DFT results

r2SCAN meta-GGA predicts that La2SnN2S2 in #187 has a V/N of 21 Å³ per atom.
PET-OMAD-S (machine-learned potential) predicts that WNi2Al in Fm-3m (at 16 GPa) has a V/N of 12 Å³ per atom.
SevenNet-l3i5 (machine-learned potential) predicts that PtPdGe2 in Pmc21 has a V/N of 17 Å³ per atom.
DFT (PBE) predicts that silver aluminum telluride in #160 has a V/N of 32 Å³ per atom. When AgAlTe2 (I-42d) is measured, the volume is 29.31 Å³/atom (diffraction).
PET-OMat-S (machine-learned potential) predicts that ScRh3Co3P4 in #6 has a V/N of 13 Å³ per atom.
AM05 predicts that LiNiSeTe in #160 (at 12 GPa) has a V/N of 16 Å³ per atom.
r²SCAN+D4 gives Li3Ag in Fm-3m a V/N of 16 Å³ per atom.
DFT (PBE) predicts that CaHfPd4P4 in #12 has a V/N of 17 Å³ per atom.
PBE+U gives Cs2Co3ZrF12 in #166 a V/N of 18 Å³ per atom.
DFT (PBEsol) gives MnCoPdNi in #25 (+1.5% biaxial strain parallel to (100)) a V/N of 12 Å³ per atom.
PBE+D3(BJ) predicts that wurtzite zinc telluride has a V/N of 28 Å³ per atom. In experiments on ZnTe (P63mc), the volume is 27.59 Å³/atom (diffraction).
PET-OMAD-S (machine-learned potential) gives Na2La2Si3O10 in #139 (-0.8% biaxial strain parallel to (001)) a V/N of 11 Å³ per atom.